| crystal | symmetry | system | theory | remark | result | measured |
|---|---|---|---|---|---|---|
| Cs4BeP2 | R-3m, No. 166 | (11-20) slab, film 14.9 angstroms in thickness | PET-MAD-S 1.6 (machine-learned potential) | - | surface energy γ 0.29 J m-2 | - |
| Pt3Ni2Au | P4/mmm | (110) surface, 5.8 Å film | EAM (force field) | - | surface energy γ 2.05 J m-2 | - |
| MgTe | R-3m, No. 166 | - | HSE12 | - | calculated band gap 3.08 eV | MgTe (F-43m): band gap 3.6 eV |
| La3Ni3Au3Sn5Sb | P2, No. 3 | long dopant–dopant distance | optB88-vdW | doubtful: it includes the strain energy of another functional's geometry | energy of the pair relative to the two isolated defects -0.012 eV | - |